DFT results

CuBi2CsS4 in P-3m1, #164 by r2SCAN+rVV10 => cell volume per atom 28.4 Å³ per atom; vs experiment: CuBi2CsS4 (Cmc21): volume = 26.35 Å³/atom (diffraction)
V2TeO6 in C2/c, #15 by r2SCAN+rVV10 => energy relative to competing phases 48 meV atom⁻¹
FeB2 in Pnma, #62 by HSE06 => calculated lowest direct bandgap 1.41 eV
Y2Te3 in R-3m, #166 by r2SCAN+rVV10 => calculated electronic band gap of an unsupported layer 1.55 eV
Cs2TlMoF6 in Fm-3m by r2SCAN => total magnetic moment per atom 0.30 μ_B/atom
MnCoAc2O6 in P4/mmm, #123 by r2SCAN+U => total magnetic moment per atom 0.60 μ_B/atom
MnLaO3 in Fdd2, #43 by PBE => cell volume per atom 14.3 Å³ per atom; vs experiment: MnLaO3 (Pnma): volume = 12.24 Å³/atom (diffraction)
K2CdZnF6 in Fm-3m by PBEsol => total magnetic moment per atom 0.00 μ_B/atom